Simulation summary

DFT-PBE run on Ti₃Co₃GeSi₂ (P6̄2m), +1.6% biaxial strain in the (0001) plane finished: density of states N(E) averaged over approximately E_F ± 0.2 eV = 0.865 states/eV per atom, strain energy E_s = 5.050 meV per atom, mean in-plane stress σ_∥ (positive = tensile) = 3.992 GPa
DFT-PBEsol run on SrPdCdCu (F4̄3m) finished: density of states N(E) averaged over approximately E_F ± 0.2 eV = 0.381 states/eV per atom, average v_F = 8.494 10⁵ m/s
DFT (LDA) run on BiCrO₃ (P4mm), at 6 GPa (remark: doubtful) finished: density of states N(E) averaged over approximately E_F ± 0.2 eV = 0.101 states/eV per atom, spin polarisation near the Fermi level = 79.61 %
DFT-PBE run on HfMoS5 (I4mm), at 2 GPa finished: density of states N(E) averaged over approximately E_F ± 0.2 eV = 0.521 states/eV per atom
revPBE run on CdAlS₂F (P4/mmm), on the lattice of PbAlS2F finished: density of states N(E) averaged over approximately E_F ± 0.2 eV = 0.165 states/eV per atom
DFT-PBEsol run on MnTe (Fm3̄m) (remark: not the ground state) finished: density of states N(E) averaged over approximately E_F ± 0.2 eV = 0.729 states/eV per atom, average v_F = 5.218 10⁵ m/s, spin polarisation near the Fermi level = -36.70 %, modulus of rigidity (Hill average) = 32.75 GPa, polycrystalline Young's modulus (Hill) = 81.38 GPa, elastic stiffness coefficient c11 = 130.9 GPa [measured: MnTe (F-43m): Young's modulus 34 GPa (film, nanoindentation on the)]
WC run on Ba₂InBi (Amm2) finished: density of states N(E) averaged over approximately E_F ± 0.2 eV = 0.526 states/eV per atom, average v_F = 3.673 10⁵ m/s
DFT-PBEsol run on BeGeCTe (I2₁2₁2₁), on the lattice of BeSnCTe (remark: doubtful) finished: density of states N(E) averaged over approximately E_F ± 0.2 eV = 0.172 states/eV per atom
AM05 run on HfNbCr₂Al₂C₂ (P3m1), on the lattice of NbMoCr2Al2C2 finished: density of states N(E) averaged over approximately E_F ± 0.2 eV = 0.469 states/eV per atom
rev-vdW-DF2 run on Ta₂VC₃ (Immm), +1.5% biaxial strain in the (100) plane finished: density of states N(E) averaged over approximately E_F ± 0.2 eV = 0.424 states/eV per atom
PBE+D3(BJ) run on TaPtS4 (P2/m), on the lattice of TaPtSe4 finished: density of states N(E) averaged over approximately E_F ± 0.2 eV = 0.544 states/eV per atom
DFT-PBEsol run on TiPdSi₂ (Pmc2₁) finished: density of states N(E) averaged over approximately E_F ± 0.2 eV = 0.435 states/eV per atom
DFT-PBEsol run on BaAg₂In (R3̄m) finished: density of states N(E) averaged over approximately E_F ± 0.2 eV = 0.624 states/eV per atom, average v_F = 5.066 10⁵ m/s
DFT (LDA) run on PtCu5 (C2/m), -0.5% uniaxial strain along [001] finished: density of states N(E) averaged over approximately E_F ± 0.2 eV = 0.321 states/eV per atom
PBE+D3 run on ordered Ca₀.₇₅Sr₀.₂₅ (P6₃/mmc) (remark: doubtful) finished: density of states N(E) averaged over approximately E_F ± 0.2 eV = 1.078 states/eV per atom
DFT-PBEsol run on CuF₂ (P4₂/mnm) finished: density of states N(E) averaged over approximately E_F ± 0.2 eV = 0.424 states/eV per atom, spin polarisation near the Fermi level = -97.73 %, highest spin magnetic moment among all atomic sites = 0.736 μ_B [measured: CuF2 (P21/c): ordered moment 0.75 μB (for Cu, at 1.9 K, by neutron diffraction, on a powder)]